formula; space group; case; theory; result; expt.
Ba₃Ir(CN)₃; P6₃/m; -; r²SCAN; "shear elastic modulus 22 GPa; Young's modulus of elasticity 58 GPa"; -
Zn-Al compound ZnAl₅; P4/mmm; -; r2SCAN, from the optical spectrum; Drude plasma frequency 11.07 eV; -
scandium palladium germanide ScPdGe; P-62m; -; isotropic Eliashberg theory in r2SCAN; isotropic Eliashberg T_c 2.6 K; superconducting temperature = 0.9 K (by resistivity and heat capacity, on a polycrystal)
calcium vanadium nitride Ca₃VN₃; Cmcm; -; r²SCAN; computed E_g^dir 1.26 eV; -
iron silicide Fe₅Si; P-3m1; (01-11) surface plane; r²SCAN; γ_surf 2.42 J/m^2; -
CuAsTe; Pnma; -; r2SCAN, from the optical spectrum; Drude plasma frequency 1.79 eV; -
HgZn2Te3; Cc; -; HSE06; computed energy band gap 1.37 eV; -
calcium ruthenium phosphide CaRu₂P₂; I4/mmm; -; r2SCAN+rVV10; "shear elastic modulus 90 GPa; Young's modulus of elasticity 214 GPa"; -